Calculated properties

Ag2InAlTe4 (I-4) by r2SCAN meta-GGA -> modulus of rigidity 16 GPa, Young's modulus 42 GPa
Mn₃Co₄Si (I4/mmm, No. 139), (101) surface plane by r2SCAN meta-GGA -> surface formation energy 2.68 J m⁻²
GaZr6N4 (Cmcm) by r2SCAN meta-GGA -> surface energy of the most stable facet and termination in the N-rich limit 1.59 J m⁻², work function of the most stable termination of the lowest-energy surface in the N-rich limit 3.21 eV
Ga₂TeSe₂ (Cc, No. 9) by r2SCAN+rVV10 -> magnetic moment per atom 0.00 Bohr magnetons per atom
Hf₄RuCu (F4̄3m, No. 216), (331) surface plane by r2SCAN meta-GGA -> surface formation energy 2.10 J m⁻²
Cu₂HfSn (P6₃/mmc, No. 194), (101̄1) surface plane by r2SCAN meta-GGA -> surface formation energy 1.51 J m⁻²
KGd(CO3)F2 (Fddd) by r2SCAN meta-GGA -> average volume per atom 13.3 Å³ per atom [measured: volume = 13.38 Å³/atom (diffraction)]
AgHgBr₃ (P2₁/m, No. 11) by HSE06 hybrid DFT -> calculated Eg^dir 2.54 eV
Ge₂Te₃ (P3̄1m, No. 162) by r2SCANh -> average volume per atom 30.7 Å³ per atom
Zn4P6ON12 (I-43m), (100) surface by HSE06, as a correction to r2SCAN+rVV10 -> ionization potential from the HSE06 hybrid functional 7.28 eV, EA (HSE06, most stable surface) 2.61 eV
InGa₂AlO₆ (Pna2₁, No. 33) by HSE06 hybrid DFT -> average volume per atom 10.8 Å³ per atom
Ag₂HgSnTe₂S₂ (C2, No. 5) by r2SCAN+rVV10 -> modulus of rigidity 13 GPa, Young's modulus 35 GPa
NbV₃O₈ (Cmmm, No. 65) by r2SCAN+U -> magnetic moment per atom 0.33 Bohr magnetons per atom
Ag₃SbS₄ (Pmn2₁, No. 31), Zr_{Sb} defect by a hydrogen-like model (on r2SCAN's band mass) (remark: a hydrogen-like estimate) -> acceptor charge transition level referenced to the VBM 0.09 eV, deepest defect transition level, from the nearer of the VBM and CBM 0.09 eV
Al₄GeO₈ (C2/m, No. 12), Znᵢ defect by r2SCAN, against HSE06's band edges -> donor depth below Ec 2.48 eV, deepest defect transition level, from the nearer of the VBM and CBM 2.48 eV
Cu2HfSe3 (Cc), elements: metals by r2SCAN meta-GGA -> minimum anti-site pair energy 0.37 eV
Rh2Zr4Te13 (C2/m) by r2SCAN+rVV10 -> calculated band gap 0.00 eV
Cd15TaO8Te8 (P1) by r2SCAN meta-GGA -> D_calc 6.44 g/cm^3, energy above the lowest-energy combination of other phases 262 meV atom⁻¹, energy of cohesion 2.83 eV/atom, DOS(EF) 0.10 per eV per atom
MgZn₁₅Be₁₆Te₃₂ (I4̄m2, No. 119), (111) surface plane by r2SCAN meta-GGA -> surface formation energy 0.35 J m⁻²
NaSmTe₂ (R3̄m, No. 166), (0001) surface plane by r2SCAN+rVV10 -> surface formation energy 0.46 J m⁻²
Li₅Bi (P3̄m1, No. 164) by r2SCAN meta-GGA -> K0 23 GPa
Rh₂WO₆ (P4₂/mnm, No. 136) by r2SCAN meta-GGA -> magnetic moment per atom 0.00 Bohr magnetons per atom
CeRh2GeSi (I4mm) by r2SCAN meta-GGA -> magnetic moment per atom 0.00 Bohr magnetons per atom
CsNa₃Li₁₂Ge₄O₁₆ (I4/m, No. 87), (001) surface plane by r2SCAN meta-GGA -> surface formation energy 0.64 J m⁻²